Simulation summary

* BaMg2P2 (P-3m1, no. 164): r2SCAN0 volume 25.0 Å³/atom
* CaIr2Si2 (I4/mmm, no. 139), ISPIN = 1: r²SCAN volume 16.7 Å³/atom
* Dy2Tm3Ge4 (P21/c, no. 14): r²SCAN volume 23.2 Å³/atom
* Cu6Mn9O20 (Cm, no. 8): r2SCAN+U+rVV10 volume 10.3 Å³/atom
* Li4Ca(BO3)2 (Pnnm, no. 58): HSE volume 9.9 Å³/atom
* Ba3Si2As4 (C2/c, no. 15): r2SCAN+rVV10 volume 30.2 Å³/atom [measured: volume = 30.00 Å³/atom (diffraction)]
* ordered In0.5Al0.5N (Pna21, no. 33): r²SCAN volume 12.7 Å³/atom
* Ca2BeSi2O7 (P-421m): r²SCAN volume 11.4 Å³/atom [measured: volume = 11.50 Å³/atom (diffraction)]
* ordered TiGe0.125Si0.875 (P-1, no. 2): r²SCAN volume 14.9 Å³/atom
* Na3BeH5 (I4/mcm, no. 140): r²SCAN volume 10.9 Å³/atom
* HfTa3Si2 (Fmm2, no. 42): r²SCAN volume 16.5 Å³/atom
* Au2TiAl (Fm-3m, no. 225): r²SCAN volume 16.5 Å³/atom
* Sc5SbTe5 (C2/m, no. 12): rev-vdW-DF2 volume 26.8 Å³/atom
* Ba2CdRuO6 (Fm-3m, no. 225): r²SCAN volume 14.3 Å³/atom
* corundum-type Mg4Ta2O9 (P-3c1, no. 165): r²SCAN volume 10.7 Å³/atom [measured: volume = 10.82 Å³/atom (diffraction)]
* V12Al3C8 (P63/mcm, no. 193): r²SCAN volume 10.8 Å³/atom
* SrEr2S4 (Pnma, no. 62): HSE volume 24.0 Å³/atom
* C2H6SeSCl2 (P21, no. 4): r2SCAN+rVV10 volume 13.8 Å³/atom [measured: volume = 13.97 Å³/atom (100 K, diffraction)]
* α-beryllium dihydride (Ibam, no. 72): r²SCAN volume 7.8 Å³/atom [measured: volume = 8.09 Å³/atom (diffraction)]
* α-ZrNI (Pmmn): r2SCAN+rVV10 volume 24.3 Å³/atom
* silver fluorophosphate (C2/c, no. 15): r²SCAN volume 13.4 Å³/atom [measured: volume = 13.63 Å³/atom (293 K, diffraction)]
* K2VO3 (Cmcm, no. 63): r2SCAN+U volume 15.4 Å³/atom
* Sr3Au8 (Immm): MS2 volume 23.2 Å³/atom
* NiMnIn2O6 (P21/c): r2SCAN+U volume 10.4 Å³/atom
* Li4ZnN2 (R-3m, no. 166): r²SCAN volume 10.2 Å³/atom
* HfZr2Rh3 (P-3m1, no. 164): GGA-PBEsol volume 17.1 Å³/atom
* Zn2Sb2O7 (C2/c, no. 15): HSE volume 14.5 Å³/atom
* AlSiO3 (P-31m): PBE0 volume 10.7 Å³/atom
* Ti3Tc2Sn (P-3m1, no. 164): r²SCAN volume 16.0 Å³/atom
* Cu2Al2Te3S (C2, no. 5): r²SCAN volume 24.9 Å³/atom
* Ca2AuN (Cmcm, no. 63): r²SCAN volume 19.7 Å³/atom [measured: volume = 19.89 Å³/atom (diffraction)]
* Li3Co3Ti6O16 (P21, no. 4): r²SCAN volume 10.4 Å³/atom